Ag4CuAu3Bi4 (#121); HSE06 hybrid DFT; calculated E_gap: 0.0 eV
SnHfSi2O8 (#35); HSE06 hybrid DFT; calculated E_gap: 4.5 eV
M-type yttrium tantalate, uniaxial strain ε = +1% along [100]; HSE06 hybrid DFT; calculated E_gap: 5.8 eV; vs measured: unstrained YTaO4 (C2/c): band gap = 5.0 eV (transmittance)
InAl2BP4 (#160); HSE06 hybrid DFT; calculated E_gap: 0.9 eV
BaRhSnGe2 (I4mm), on the lattice of BaNiSnGe2; HSE06 hybrid DFT; calculated E_gap: 0.0 eV
Mg2Zn2Se3S (#7); DFT (PBEsol); calculated E_gap: 2.1 eV
Al2Te3 (aluminium telluride) (#8); DFT-LDA; calculated E_gap: 0.8 eV; vs measured: Al2Te3 (phase not stated): band gap = 2.4 eV
PbSnSeTe (#160); revPBE0; calculated E_gap: 0.9 eV
ScMnFe4 (#216); HSE12s; calculated E_gap: 0.0 eV
B2NP (#122), uniaxial strain ε = +1% along [100]; M06-SX; calculated E_gap: 3.3 eV
PbZn3Se2Te2 (#160), cell parameters taken from HgZn3Se2Te2; r2SCAN+rVV10; calculated E_gap: 0.9 eV
ordered Ge0.125Si0.875 (#38); DFT (PBEsol); calculated E_gap: 0.4 eV
K4Na2AsSb (#187); r2SCAN0; calculated E_gap: 1.6 eV
MgYNO (#26); DD-RSH-CAM; calculated E_gap: 3.2 eV
Ag2HgGeS3Te (#8), under biaxial strain of +3% in the (001) plane; HSE06 hybrid DFT; calculated E_gap: 0.8 eV
ZrSn2S5Se (#156); HSE06+D3(BJ); calculated E_gap: 1.1 eV
SnF3 (#12); HSE06+D3; calculated E_gap: 1.4 eV
YAgNiGe2 (#119); r2SCAN meta-GGA; calculated E_gap: 0.0 eV
NaCl-type calcium selenide; DFT-LDA; calculated E_gap: 1.7 eV; vs measured: band gap = 3.85 eV (NaCl type, single crystal, 2 K, indirect, X conduction band to Γ valence band)
Nb2Pd3 (#71), uniaxial strain ε = -3% along [010]; r2SCAN meta-GGA; calculated E_gap: 0.0 eV
AgBS2 (#122), under biaxial strain of -2% in the (001) plane; r2SCAN meta-GGA; calculated E_gap: 2.3 eV
Ge3Sn11 (#160); DFT (PBEsol); calculated E_gap: 0.0 eV
ordered Sn0.4Ge0.3Si0.3 (#160); rev-vdW-DF2; calculated E_gap: 0.0 eV
M'-type gadolinium tantalate, (001)-plane biaxial strain: +2%, cell clamped out of plane; HSE06 hybrid DFT; calculated E_gap: 5.8 eV
YZrIr2Al (#119); HSEsol+SOC; calculated E_gap: 0.0 eV
BiGaO3 (#161); DFT-LDA; calculated E_gap: 3.0 eV
ordered Hf0.5Ti0.5Ag (#99); r2SCAN meta-GGA; calculated E_gap: 0.0 eV
CaMgZn2Al (#119); HSE06 hybrid DFT; calculated E_gap: 0.0 eV
GaBAs2 (#156), under biaxial strain of -1.2% in the (0001) plane; HSE03; calculated E_gap: 0.5 eV
ordered Mg0.8Zn0.2Se (#160), uniaxial strain ε = +3% along [1-100]; HSE06 hybrid DFT; calculated E_gap: 2.8 eV
PbSi3O8 (#10); r2SCANh; calculated E_gap: 2.6 eV
γ′-trinickel aluminide, uniaxial strain ε = -1% along [001]; HSE06 hybrid DFT; calculated E_gap: 0.0 eV; vs measured: unstrained Ni3Al (Cu3Au type, Pm-3m): band gap = 0 eV (a metal, no gap)